DFT results

CdHg5S2Se4 (P1) by PET-MAD-S 1.6 (machine-learned potential) -> atomic volume 28 Å3/atom
monoclinic NiPd2CuSn4 (C2/m, no. 12) by r2SCAN -> shortest Pd–neighbor distance in the first coordination shell 2.617 Å, longest Pd bond length in the first coordination shell 2.747 Å
Ru2HfVN4 (R3m), on the lattice of Al2HfVN4 by PBEsol -> average DOS within approximately ±0.2 eV of the Fermi level 0.406 states/eV per atom
rhombohedral LiNi5 (R32, no. 155) by r2SCAN -> average DOS within approximately ±0.2 eV of the Fermi level 1.107 states/eV per atom, spin polarization near the Fermi level -74.72 %, highest spin moment of any atom 0.691 μB, relative energy E_rel (reference: P-62m structure) -12.18 meV per atom
tetragonal Sn2TiO4 (P4_2/mbc, no. 135), biaxially strained by +1.5% in the (001) plane by r2SCAN -> atomic volume 16 Å3/atom
rhombohedral Hf2Cr3Fe (R-3m, no. 166) by MACE-MPA-0 (machine-learned potential) -> E_f -0.1 eV/atom
Ca2IrO4 (I4/mmm) by r2SCAN -> atomic volume 13 Å3/atom; vs measured: Ca2IrO4 (P-62m): volume 11.70 Å³/atom (diffraction)
monoclinic MoPt2Se5Te (Cm, no. 8), ε_[010] = -0.75%, uniaxial by r2SCAN+rVV10 -> energy difference ΔE with respect to the unstrained lattice 0.471 meV per atom, uniaxial stress σ (positive in tension) -0.838 GPa